DFT results

We ran r2SCAN meta-GGA on SnNi2Ag in Fm-3m and found that its density of states within about 0.2 eV of the Fermi energy is 0.537 states/eV per atom and its mean magnitude of the group velocity on the Fermi surface is 6.501 10⁵ m/s.
When ε-TiH2 in I4/mmm (at 3 GPa) is calculated with r2SCAN+rVV10, the density of states within about 0.2 eV of the Fermi energy is 0.302 states/eV per atom.
We ran PW91 on Al2CuTi in P3m1 and found that its density of states within about 0.2 eV of the Fermi energy is 0.733 states/eV per atom.
When NbVCN in P3m1 is calculated with DFT (PBE), the density of states within about 0.2 eV of the Fermi energy is 0.525 states/eV per atom and the mean magnitude of the group velocity on the Fermi surface is 3.454 10⁵ m/s.
We ran DFT (PBEsol) on B1 yttrium monosulfide (pressure: 0.5 GPa) and found that its density of states within about 0.2 eV of the Fermi energy is 0.434 states/eV per atom, its mean magnitude of the group velocity on the Fermi surface is 9.068 10⁵ m/s, its G_H is 50.33 GPa, its Hill-averaged Young's modulus is 130.4 GPa, its second-order elastic constant C11 is 269.1 GPa and its second-order elastic constant C12 is 24.93 GPa. In the lab, YS (Fm-3m) at ambient pressure shows a Young's modulus of 125.5 GPa (single crystal, isotropic average of ultrasonic single-crystal elastic constants), a C11 of 250 GPa and a C12 of 20 GPa. In the lab, YS (NaCl type, Fm-3m) at ambient pressure shows a shear modulus of 48.88 GPa (polycrystal).
We ran SCAN on cadmium oxide (CdO) in Fm-3m and found that its density of states within about 0.2 eV of the Fermi energy is 0.014 states/eV per atom.
When rock-salt ZrC in Fm-3m (+3.38% shear strain between [110] and [001]) is calculated with DFT (PBE), the density of states within about 0.2 eV of the Fermi energy is 0.152 states/eV per atom, the mean magnitude of the group velocity on the Fermi surface is 5.396 10⁵ m/s, the free-carrier plasma energy averaged over all directions is 3.193 eV and the orientationally averaged ρλ figure of merit is 31.65 10⁻¹⁶ Ω m².
When bct tin in I4/mmm is calculated with RPBE, the density of states within about 0.2 eV of the Fermi energy is 0.548 states/eV per atom, the mean magnitude of the group velocity on the Fermi surface is 14.81 10⁵ m/s, the G_H is 4.59 GPa, the Hill-averaged Young's modulus is 13.19 GPa, the second-order elastic constant C11 is 45.73 GPa and the second-order elastic constant C12 is 32.66 GPa. Experiment gives Sn (β, I41/amd) a shear modulus of 18 GPa and a Young's modulus of 50 GPa.
We ran SCAN on ZrVC2 in R3m (on the lattice of ZrSiC2) and found that its density of states within about 0.2 eV of the Fermi energy is 0.524 states/eV per atom and its mean magnitude of the group velocity on the Fermi surface is 3.058 10⁵ m/s.
When Ti2C in R-3m is calculated with r2SCAN meta-GGA, the density of states within about 0.2 eV of the Fermi energy is 0.628 states/eV per atom, the mean magnitude of the group velocity on the Fermi surface is 3.013 10⁵ m/s, the free-carrier plasma energy averaged over all directions is 3.762 eV, the in-plane Drude plasma frequency is 4.104 eV, the Drude plasma frequency for light polarized along c is 2.964 eV and the orientationally averaged ρλ figure of merit is 12.06 10⁻¹⁶ Ω m².
When ScC2 in P6/mmm (constrained to the ScB2 lattice) is calculated with r2SCAN+D3(BJ), the density of states within about 0.2 eV of the Fermi energy is 0.466 states/eV per atom, the mean magnitude of the group velocity on the Fermi surface is 6.265 10⁵ m/s, the free-carrier plasma energy averaged over all directions is 7.736 eV, the in-plane Drude plasma frequency is 8.546 eV, the Drude plasma frequency for light polarized along c is 5.784 eV and the orientationally averaged ρλ figure of merit is 5.998 10⁻¹⁶ Ω m².
When B2 CuPd (uniaxial strain ∥ [110]: +1%) is calculated with DFT-LDA (remark: doubtful), the density of states within about 0.2 eV of the Fermi energy is 0.706 states/eV per atom.
When rock salt lanthanum antimonide in Fm-3m is calculated with LDA (VWN), the density of states within about 0.2 eV of the Fermi energy is 0.149 states/eV per atom.
When Sn2AgPd in P-3m1 is calculated with PW91, the density of states within about 0.2 eV of the Fermi energy is 0.355 states/eV per atom and the mean magnitude of the group velocity on the Fermi surface is 9.905 10⁵ m/s.
We ran r2SCAN meta-GGA on NaGe3 in Pm-3m (remark: doubtful) and found that its density of states within about 0.2 eV of the Fermi energy is 0.370 states/eV per atom and its mean magnitude of the group velocity on the Fermi surface is 7.694 10⁵ m/s.
When iron diselenide (FeSe2) in Pnnm (constrained to the FeTe2 lattice) is calculated with r2SCAN meta-GGA, the density of states within about 0.2 eV of the Fermi energy is 0.815 states/eV per atom, the spin polarisation in the vicinity of the Fermi level is -19.55 % and the largest atomic spin magnetic moment is 2.889 μB.
We ran DFT (PBEsol) on AuCu3-type Pt3Y (biaxially strained by -1% in the (001) plane) and found that its density of states within about 0.2 eV of the Fermi energy is 0.678 states/eV per atom, its mean magnitude of the group velocity on the Fermi surface is 4.086 10⁵ m/s, its free-carrier plasma energy averaged over all directions is 5.020 eV, its in-plane Drude plasma frequency is 5.033 eV, its Drude plasma frequency for light polarized along c is 4.994 eV and its orientationally averaged ρλ figure of merit is 10.22 10⁻¹⁶ Ω m².
We ran DFT (PBE) on AgNb3 in Cmmm and found that its density of states within about 0.2 eV of the Fermi energy is 0.760 states/eV per atom and its mean magnitude of the group velocity on the Fermi surface is 4.336 10⁵ m/s.
When germanium triphosphide (GeP3) in R-3m is calculated with DFT (PBEsol), the density of states within about 0.2 eV of the Fermi energy is 0.217 states/eV per atom.
We ran r2SCAN meta-GGA on L12 In3Y and found that its density of states within about 0.2 eV of the Fermi energy is 0.420 states/eV per atom and its mean magnitude of the group velocity on the Fermi surface is 7.552 10⁵ m/s.
We ran r2SCAN meta-GGA on alpha-diplatinum silicide (biaxially strained by -3% in the (001) plane) and found that its density of states within about 0.2 eV of the Fermi energy is 0.232 states/eV per atom, its mean magnitude of the group velocity on the Fermi surface is 12.18 10⁵ m/s, its free-carrier plasma energy averaged over all directions is 8.007 eV, its in-plane Drude plasma frequency is 6.960 eV, its Drude plasma frequency for light polarized along c is 9.770 eV and its orientationally averaged ρλ figure of merit is 9.842 10⁻¹⁶ Ω m².
We ran optB86b-vdW on HfWAlC in P-6m2 and found that its density of states within about 0.2 eV of the Fermi energy is 0.548 states/eV per atom.
We ran DFT (PBEsol) on Co6WTi in P-6m2 and found that its density of states within about 0.2 eV of the Fermi energy is 0.926 states/eV per atom, its G_H is 144.6 GPa, its Hill-averaged Young's modulus is 369.7 GPa, its second-order elastic constant C11 is 479.5 GPa, its second-order elastic constant C12 is 193.4 GPa and its second-order elastic constant C13 is 153.1 GPa.
When VTa3C2 in P3m1 is calculated with DFT (PBEsol), the density of states within about 0.2 eV of the Fermi energy is 0.334 states/eV per atom, the G_H is 139.4 GPa, the Hill-averaged Young's modulus is 354.8 GPa, the second-order elastic constant C11 is 486.4 GPa, the second-order elastic constant C12 is 153.6 GPa and the second-order elastic constant C13 is 140.9 GPa.
We ran r2SCAN meta-GGA on W2TaN3 in P-62m (remark: doubtful) and found that its density of states within about 0.2 eV of the Fermi energy is 0.454 states/eV per atom.
When InCuAu2 in P3m1 (constrained to the Au2AgIn lattice) is calculated with DFT-LDA (remark: doubtful), the density of states within about 0.2 eV of the Fermi energy is 0.262 states/eV per atom.
When nickel monoaluminide (NiAl) in P4/mmm (constrained to the TiAl lattice) is calculated with PW91, the density of states within about 0.2 eV of the Fermi energy is 0.659 states/eV per atom, the mean magnitude of the group velocity on the Fermi surface is 4.585 10⁵ m/s and the largest atomic spin magnetic moment is 0.000 μB.
When AlMoB MAB phase is calculated with DFT-LDA, the density of states within about 0.2 eV of the Fermi energy is 0.230 states/eV per atom.
We ran DFT-LDA on antiperovskite InTi3C in Pm-3m (constrained to the Ti3AlC lattice) and found that its density of states within about 0.2 eV of the Fermi energy is 0.640 states/eV per atom.
We ran DFT (PBEsol) on VWN2 in P-6m2 and found that its density of states within about 0.2 eV of the Fermi energy is 0.470 states/eV per atom, its mean magnitude of the group velocity on the Fermi surface is 4.431 10⁵ m/s, its G_H is 243.7 GPa, its Hill-averaged Young's modulus is 601.3 GPa, its second-order elastic constant C11 is 704.4 GPa and its second-order elastic constant C12 is 185.7 GPa.
We ran DFT-LDA on PtMo2W in P4/mmm and found that its density of states within about 0.2 eV of the Fermi energy is 0.810 states/eV per atom and its mean magnitude of the group velocity on the Fermi surface is 6.056 10⁵ m/s.
When titanium trialuminide (TiAl3) in P4/mmm is calculated with r2SCAN meta-GGA, the density of states within about 0.2 eV of the Fermi energy is 0.710 states/eV per atom, the free-carrier plasma energy averaged over all directions is 5.276 eV, the in-plane Drude plasma frequency is 5.205 eV, the Drude plasma frequency for light polarized along c is 5.417 eV, the orientationally averaged ρλ figure of merit is 9.639 10⁻¹⁶ Ω m² and the ρ_0λ within the basal plane is 9.910 10⁻¹⁶ Ω m².